Compound, Space group, Theory, Theoretical energy band gap [eV], experiment
Ca1 O8 Ta4, Cm, HSE06, 0.00, -
MnPaO5, C2/c, HSE06, 0.00, -
C₁₄H₂₈CuN₂O₁₂S₂, P1̄, HSE06, 3.51, -
CuPaS3, Cmcm, HSE06, 0.90, -
Cu1 Nb1 Se2, P2₁/m, HSE06, 0.00, -
Au1 Cl4 K1, P2₁/c, HSE06, 2.56, -
C₂₆H₂₂CuN₈O₁₂, P1̄, HSE06, 4.12, -
F2 O1 Pd2, P1, HSE06, 1.28, -
Hf1 Rh2 Zr1, Amm2, r²SCAN, 0.00, -
Ag1 K2 Na1 Se2, Ibam, HSE06, 2.18, -
InSb3F18, P-3c1, HSE06, 6.15, -
Cl2 In1 K1, P4/mmm, HSE06, 2.21, -
Na1 Se4 Tl2 U1, P2/m, HSE06, 1.17, -
Rh2PdGe2, P4/mbm, HSE06, 0.00, -
Bi2 Ca1 Cd1 K2, Ibam, HSE06, 0.97, -
Tl2AgCuCl4, I-42m, HSE06, 2.31, -
GaAl3N4, P-43m, HSE06, 4.63, "GaAl3N4 (alloy, P63mc): band gap 5.2 eV (film, doped, 295 K, photoluminescence)"
half-Heusler ScRhTe, -, HSE06, 0.99, -
Mg3 Sn2 Zn1, Ibam, HSE06, 0.00, -
AuS2Br2, P-1, HSE06, 1.23, -
Y2MgVO6, P21/c, HSE06, 2.97, -
Ba3 Mg1 O9 Rh2, P6₃/mmc, r²SCAN, 0.00, -
RbNaIn2Br8, I-4m2, HSE06, 4.07, -
At1 K3 O6 Rb2, C2/m, HSE06, 2.63, -